DFT (PBEsol) gives SnZr₃N in Cmcm (lattice parameters set to Ti₃SnN values) an elastic Debye temperature of 442.1 K.
DFT (r2SCAN) gives Ta₃Si₅Ge in C2 an elastic Debye temperature of 533.2 K.
PET-OMat-S (machine-learned potential) gives CoIr₂Nb in P4/mmm an elastic Debye temperature of 438.8 K.
DFT (r2SCAN) predicts that Nb₂MgS₄ in Imm2 (at 4 GPa) has an elastic Debye temperature of 315.5 K.
PET-OMAD-S (machine-learned potential) gives GaInNAs in Pmm2 an elastic Debye temperature of 311.5 K.
DFT (PBEsol) predicts that ZnV₂CrN in P4/mmm has an elastic Debye temperature of 468.9 K.
DFT (PBEsol) gives AlB2-type WB2 in P6/mmm an elastic Debye temperature of 569.8 K.
DFT (PBEsol) predicts that MoZr₂Ge₆ in C222 has an elastic Debye temperature of 464.6 K.
MACE-MPA-0 (machine-learned potential) predicts that Ni₂PdCr in F222 has an elastic Debye temperature of 441.8 K.
DFT (PBEsol) gives Ba₂KO₆Br in R3̄ an elastic Debye temperature of 280.9 K.
DFT (PBEsol) predicts that V₅Nb in Cmmm has an elastic Debye temperature of 313.5 K.
DFT (r2SCAN) gives SrMg3SnN4 in Cm an elastic Debye temperature of 490.2 K.
hybrid DFT (HSE06) predicts that Al₂SnCo in Cmcm has an elastic Debye temperature of 423.9 K.
DFT (PBEsol) predicts that BiMgRbCl₆ in P312 has an elastic Debye temperature of 148.2 K.
DFT (PBEsol) predicts that MnV₁₁ in Immm has an elastic Debye temperature of 358.2 K.
Measurements on NbO2 (I41/a) find a Debye temperature of 591 K (single crystal, 295 K, from elastic constants, ultrasonic pulse transit times). PET-OMat-S (machine-learned potential) gives rutile NbO2 in P42/mnm an elastic Debye temperature of 591.2 K.
DFT (r2SCAN) predicts that Mo₅Hf in Cmmm (lattice parameters set to VMo₅ values) has an elastic Debye temperature of 442.4 K.
DFT (r2SCAN) gives GaSc₄YN₆ in P3m1 an elastic Debye temperature of 723.5 K.
DFT (PBEsol) gives Al₃Te₂Se₂ in C2/m (lattice parameters set to Sc₃Te₂Se₂ values) an elastic Debye temperature of 267.9 K.
DFT (PBEsol) predicts that TiHfO₄ in Cmmm has an elastic Debye temperature of 581.1 K.
DFT (PBEsol) predicts that Sn₄AgAuPd₄ in Pm has an elastic Debye temperature of 205.1 K.
DFT (PBEsol) gives MoW₅Ta in Fmm2 an elastic Debye temperature of 370.1 K.
DFT-LDA predicts that Y₂ZnGeN₄ in I4̄2m has an elastic Debye temperature of 313.7 K.
DFT (PBEsol) predicts that LiCdAlTe3 in Cm has an elastic Debye temperature of 172.3 K.
DFT (r2SCAN) predicts that HfAg₂Ba₂S₅ in C2/m has an elastic Debye temperature of 255.2 K.
DFT (r2SCAN) predicts that CrV₁₀ in C2/m has an elastic Debye temperature of 299.3 K.
DFT (r2SCAN) predicts that CdMgTe₂ in P4̄m2 has an elastic Debye temperature of 176.3 K.
PET-OMat-S (machine-learned potential) gives InNiY in C2/m an elastic Debye temperature of 250.8 K.
DFT (r2SCAN) predicts that La₃GdO in P4/mmm has an elastic Debye temperature of 214.5 K.
Experimentally, AlNi3 (Pm-3m) has a Debye temperature of 438 K (from elastic constants, Leibfried method). DFT (r2SCAN) predicts that AlNi₃ in I4/mmm has an elastic Debye temperature of 456.3 K.
DFT (r2SCAN) gives GaPt₂YCa in Imm2 an elastic Debye temperature of 244.8 K.
PET-OMAD-S+D3(BJ) (machine-learned potential) predicts that In₄PAs₃ in Amm2 has an elastic Debye temperature of 242.8 K.